We ran WC on Sb incorporated on the Se sublattice (Sb_{Se}) (site 1 of 3) in dialuminum triselenide (space group Cc) (16.7% Sb) (remark: doubtful) and found that its net spin moment of the cell is 0.283 μB and its largest spin moment on one atom is 0.073 μB.

We ran r2SCAN on Pt (space group Fm-3m) and found that its bulk modulus is 273 GPa. Measurements on Pt (Fm-3m) find a bulk modulus of 278.3 GPa (298 K, isothermal).

We ran LDA on SnSi3Ge4 (space group P-43m) and found that its volume is 22.1 Å³ per atom.

We ran PBEsol on the (010) face of Cs2HfS3 (space group P21/m) (5.8 Å film) and found that its electron affinity is 2.46 eV.

We ran PBEsol on the (11-20) face of In2GaAl2As5 (space group R3m) (8.3 Å film) and found that its calculated smallest direct gap is 1.260 eV.

When a 2D form of WSeTe (space group P-3m1) (2 layers) is calculated with LDA, the electron affinity is 3.56 eV.

When B incorporated on the C sublattice (B_{C}) (next to 2 C and 2 Si) in carborundum (space group Cm) (1 in 15) is calculated with PBE, the lattice constant a is 10.54 Å, the lattice constant b is 3.038 Å, the lattice constant c is 7.838 Å, the mean distance from the doped site to its 4 nearest neighbours is 1.913 Å and the change in volume per atom is 1.102 %.

When Hf2Te2H3F (space group Fmmm) is calculated with PBE (remark: doubtful: the cell and its end members may not have kept one structure), the energy of mixing from HfTeF2 and HfTeH2 in the P4/mmm structure is 11.17 meV/atom.

We ran LDA on the (100) face of Sn2SeTe (space group C2/m) (14.2 Å film) and found that its calculated band gap is 0.00 eV.

When the (001) face of scandium monogermanide (space group Cmcm) (5.6 Å film) is calculated with PBEsol, the calculated band gap is 0.00 eV.

We ran LDA on the neutral Te vacancy (V_{Te}) in MgZn3S3Te (space group P3m1) (32-atom cell, from the pure elements) (remark: doubtful: it includes the strain energy of another functional's geometry) and found that its formation energy is 2.70 eV.

When HfPtSe3Te (space group Pm) is calculated with r2SCAN+D3(BJ), the volume is 24.1 Å³ per atom.

We ran PBEsol on a (0001)-oriented slab of aluminum(III) oxide (about 9 Å thick) and found that its calculated band gap is 4.88 eV.

When a 2D form of BiSbS3 (space group C2/m) (2 layers) is calculated with PBEsol+D3, the electron effective mass is 0.14 electron masses.

When GeSi5N8 (space group I-4) is calculated with PBE0@PBE, the calculated widest gap near the Fermi level is 5.849 eV and the calculated gap between filled and empty levels is 5.849 eV.

When hafnium titanate (space group P2/c) is calculated with PBEsol, the density is 6.398 g/cm³, the mean distance to the nearest neighbour is 1.945 Å, the lattice constant a is 5.459 Å, the lattice constant b is 5.469 Å, the lattice constant c is 5.728 Å and the β of the conventional cell is 118.2 °. Experimentally, HfTiO4 (Pbcn) has a density of 7.21 g/cm³.

We ran PBE on the neutral O vacancy (V_{O}) (next to 2 Ti) in Pb3Ti2SnO9 (space group Cmm2) (30-atom cell, from the pure elements) and found that its formation energy is 4.67 eV.

When a neutral Se-on-Cu antisite in CuZnSe2 (space group R3m) (28-atom cell) is calculated with PBE, the density of states within about 0.4 eV of the Fermi level is 0.419 states/eV per atom.

We ran PBE on epsilon-FeSi (space group P213) and found that its lattice constant a is 4.448 Å. As measured, FeSi (P213) has a = 4.483 Å.

When the neutral Si vacancy (V_{Si}) (site 2 of 2) in Na2Si2Se5 (space group Cmcm) (36-atom cell) is calculated with PBE, the calculated widest gap near the Fermi level is 0.461 eV and the calculated gap between filled and empty levels is 0.461 eV.

We ran PBEsol on Ge incorporated on the Bi sublattice (Ge_{Bi}) in In2GaP2Bi (space group P3m1) (1 in 4) (remark: doubtful) and found that its substitution energy is -0.27 eV.

We ran r2SCAN on HfTiMo2Si4 (space group C2/m) and found that its density of states within about 0.2 eV of the Fermi level is 0.228 states/eV per atom.

When BiSb3Se2Te4 (space group R3m) is calculated with LAK (remark: doubtful: it includes the strain energy of another functional's geometry), the formation energy is -0.07 eV per atom.

We ran LDA on a neutral Ge antisite on the Te site (Ge_{Te}) in germanium(II) telluride (space group Cm) (under -1.6% of biaxial strain in the (10-10) plane, 32-atom cell, Ge-rich) and found that its formation energy is 1.33 eV.

We ran HSE06@PBE on anti-CdCl2-type dicesium oxide and found that its calculated band gap is 2.27 eV. As measured, it has a band gap of 2.0 eV (approximate).

We ran PBEsol on a 2D form of HfSn3S4Se2Te2 (remark: doubtful: it includes the strain energy of another functional's geometry) and found that its energy of mixing from Sn2S2SeTe and Hf2S2SeTe as such sheets is 19.18 meV/atom.

We ran MACE-MPA-0 (machine-learned potential) on the (111) face of bcc elemental iron (8.2 Å film) and found that its surface energy is 2.72 J/m². In the lab, Fe (Im-3m) shows a mean surface energy of 2.1 J/m² (generally measured just below the melting point).

When Si incorporated on the As sublattice (Si_{As}) (site 2 of 4) in In5AlP2As4 (space group Pm) (1 in 8) is calculated with MACE-MPA-0 (machine-learned potential), the substitution energy is 1.28 eV.

We ran PBE0@PBE on the (110) face of chalcopyrite silver gallium disulfide (space group I-42d) (10.0 Å film) and found that its ionization energy is 7.20 eV.

We ran PBEsol on the neutral Sc self-interstitial (Sc_{i}) in Y2Sc3N5 (space group C2/m) (30-atom cell, from the pure elements) and found that its formation energy is 4.97 eV.

We ran PBE on the neutral O vacancy (V_{O}) (site 5 of 6) in MgCdSn2O6 (space group Cm) (30-atom cell, from the pure elements) and found that its formation energy is 3.80 eV.

When a sheet of MgPb3I8 (space group P2/m) (2 layers) is calculated with PBE+D3, the electron affinity is 3.57 eV.